Within r²SCAN, A-type Lu2O3 is found to have a rigidity modulus of 49.5 GPa, a modulus of elasticity in tension of 135 GPa, a Poisson's ratio of 0.36, a volumetric mass density of 10.4 g/cc, a bulk modulus (K) of 162 GPa and an elastic anisotropy (universal index) of 9.6. Measurements on Lu2O3 (Ia-3) find a Young's modulus of 178 GPa (ceramic), a Poisson's ratio of 0.3 (ceramic) and a bulk modulus of 144 GPa (powder, equation of state). Measurements on Lu2O3 (Mn2O3 type, Ia-3) find a shear modulus of 69.31 GPa (polycrystal, 293 K, 96% dense, resonance). Measurements on Lu2O3 (cubic, Ia-3) find a density of 9.41 g/cm³ (298 K).

Within r²SCAN, La2RhCu3 in Pmm2 (remark: metallic, and in good metals electrons carry most of the heat) is found to have a Pugh ratio (K/G) of 5.67, a speed of sound (longitudinal) of 3.62 km/s, a transverse elastic wave velocity v_t of 1.37 km/s, a mean sound speed of 1.55 km/s, a θ_Debye of 168 K and a minimum lattice thermal conductivity κ_min of 0.47 W m⁻¹ K⁻¹.

Within r²SCAN, Sc4PdInGa2 in R-3m is found to have a real part of the relative permittivity at 633 nm of 1.9 and a dielectric loss factor ε″ at 633 nm wavelength of 15.

Within r2SCAN+rVV10, C6H8F5NS in P-1 is found to have an avg. Bader vol. (C) of 10.2 Å3, an avg. Bader vol. (H) of 5.5 Å3, an avg. Bader vol. (N) of 14.2 Å3, an avg. Bader vol. (S) of 8.9 Å3 and an avg. Bader vol. (F) of 15.1 Å3.